Calculated properties

Q: What does PBE+D3(BJ) give for hexagonal cesium cadmium bromide (under uniaxial strain of +2% in the [11-20] direction, other dimensions fixed)?
A: The E(ε) − E(0) is 1.254 meV/atom and the stress along the uniaxial loading direction (positive for tension) is 0.556 GPa.

Task: estimate the r2SCAN result for ReO3-type tungsten trioxide (+0.5% (001) biaxial strain).
Answer: lowest q = 0 optical phonon frequency ν_opt (minus sign if imaginary) -299.4 1/cm

Task: estimate the PBEsol result for BaCaNb2O6 (P4/mmm) (+1.5% biaxial strain in the (110) plane).
Answer: lattice strain Δd/d0 of the (110) planes -1.371 %

Q: What does PET-MAD-S 1.6+D3(BJ) (machine-learned potential) give for LiSbS2 (P4/mmm)?
A: The formation enthalpy is -0.80 eV per atom.

Task: estimate the AM05 result for V2C (P-3m1).
Answer: average DOS within approximately ±0.2 eV of the Fermi level 0.515 states/eV per atom and Fermi velocity averaged over the Fermi surface 2.126 10⁵ m/s

Q: What does PET-OMat-S (machine-learned potential) give for Pb2Si2CGe3 (Amm2) (remark: without LO-TO splitting)?
A: The maximum zone-center phonon frequency (no LO-TO splitting) is 884 1/cm.

Q: What does HSE06 give for monoclinic sodium hydroxide (P2_1/m) (uniaxially strained by +3% along [010])?
A: The calculated minimum direct band gap is 4.807 eV.

Q: What does PBEsol give for Sc2Ga2AlN5 (R3m)?
A: The atomic volume is 9.9 A^3/atom.

Task: estimate the SevenNet-l3i5 (machine-learned potential) result for WCo3Si4 (R3).
Answer: lowest q = 0 optical phonon frequency ν_opt (minus sign if imaginary) 131.7 1/cm

Q: What does PBEsol give for HfZrS2Se2 (P1) (P1 chemical order, 50% hetero-pairs)?
A: The formation enthalpy is -1.07 eV per atom.

Q: What does PBEsol give for Mn2Co3Pt3 (Pmm2)?
A: The atomic volume is 12.6 A^3/atom.

Task: estimate the HSE06 result for CdSiN2 (P-6m2).
Answer: calculated Eg 0.00 eV

Q: What does PET-OMAD-S (machine-learned potential) give for TiTa5C6 (P-3m1)?
A: The formation enthalpy is -0.75 eV per atom.

Q: What does LDA give for PbSnP2 (P3m1)?
A: The formation enthalpy is 0.16 eV per atom.

Task: estimate the PBE result for Ge4Si (C2/m) (-0.8% biaxial strain in the (100) plane).
Answer: lattice parameter a 13.36 angstrom, b-axis lattice constant 4.004 angstrom, cell length c 9.797 angstrom, ρ 4.621 g/cm^3, nearest-neighbor distance averaged over all atoms 2.436 angstrom and d_min(Si–first shell) 2.375 angstrom

Task: estimate the r2SCAN result for Cd2ZnS2Se (I-4m2).
Answer: lowest q = 0 optical phonon frequency ν_opt (minus sign if imaginary) 41.96 1/cm

Q: What does rev-vdW-DF2 give for boron nitride (BN) (Fmm2) (uniaxially strained by -3% along [001])?
A: The lowest q = 0 optical phonon frequency ν_opt (minus sign if imaginary) is 735.8 1/cm.

Task: estimate the SevenNet-0 (machine-learned potential) result for BaSrPb2O6 (P4/mmm).
Answer: elastic stiffness coefficient c44 18.79 GPa, VRH Poisson's ratio 0.317, longitudinal wave speed cL in a polycrystal 4.553 km s⁻¹, transverse sound velocity vt of the polycrystalline aggregate 2.357 km s⁻¹ and Debye temperature derived from elastic moduli 310.7 K

Task: estimate the SCAN result for ordered Hf0.75Ti0.25O2 (Amm2).
Answer: calculated Eg 3.13 eV

Q: What does PBE give for Zr2Al3C4 (P6_3/mmc)?
A: The formation enthalpy is -0.54 eV per atom.

Task: estimate the PET-OMat-S (machine-learned potential) result for cubic diamond (carbon) (-1.5% (001) biaxial strain).
Answer: atomic volume 5.6 A^3/atom
Measurements on unstrained C (Fd-3m) find a volume of 5.67 Å³/atom (313 K, diffraction).

Task: estimate the PBE+U result for LiCu3Cr2F12 (Cmmm).
Answer: formation enthalpy -2.45 eV per atom

Q: What does PBE give for lithium indium oxide (LiInO2) (Cmmm)?
A: The lowest q = 0 optical phonon frequency ν_opt (minus sign if imaginary) is 59.15 1/cm and the average electronic part of the relative permittivity is 3.927.

Q: What does PBEsol give for HfTiSn2S8 (C2/m) ([100]–[010] shear strain: +4.5%) (remark: doubtful: the gap is so narrow that the bands may be crossed or inverted)?
A: The calculated Eg is 0.09 eV.

Q: What does PBEsol give for YScInN3 (P3m1) (-0.8% (10-10) biaxial strain)?
A: The lowest q = 0 optical phonon frequency ν_opt (minus sign if imaginary) is 106.2 1/cm, the average electronic part of the relative permittivity is 9.361 and the static refractive index n(0) averaged over directions is 3.060.

Q: What does PBEsol give for Cd4Zn2S3Se3 (P3m1)?
A: The CBM effective mass is 0.09 m0.

Q: What does PBEsol give for MnFe2Ni9 (P-3m1) (+1.5% (0001) biaxial strain)?
A: The lattice parameter a is 5.016 angstrom, the cell length c is 6.006 angstrom, the ρ is 8.816 g/cm^3, the nearest-neighbor distance averaged over all atoms is 2.461 angstrom, the d_min(Fe–first shell) is 2.462 angstrom and the first-shell Fe bond distance (max.) is 2.508 angstrom.

Task: estimate the r2SCAN result for KLiBi2O6 (R3m) (constrained to the KLiNb2O6 lattice).
Answer: nearest-neighbor distance averaged over all atoms 2.137 angstrom and ⟨dNN⟩ (Bi site, 3-fold coordination) 2.111 angstrom

Task: estimate the PBEsol result for ordered HgSe0.75Te0.25 (P3m1).
Answer: lowest q = 0 optical phonon frequency ν_opt (minus sign if imaginary) 17.25 1/cm

Task: estimate the PBE result for KLiBrI (R3m) (at 1.5 GPa) (remark: doubtful).
Answer: orientationally averaged effective hole mass (harmonic average) 0.889 m0

Q: What does WC give for PtNi3 (Pmmm)?
A: The magnetic moment per atom is 0.58 μB per atom.
Measurements on Ni0.75Pt0.25 (alloy) find a saturation moment per atom of 0.44 μB.

Q: What does PW91 give for galena (PbS) (Fm-3m) (+0.8% uniaxial strain along [001])?
A: The CBM effective mass is 0.15 m0.
When unstrained PbS (Fm-3m) is measured, the electron mass is 0.1 m_e.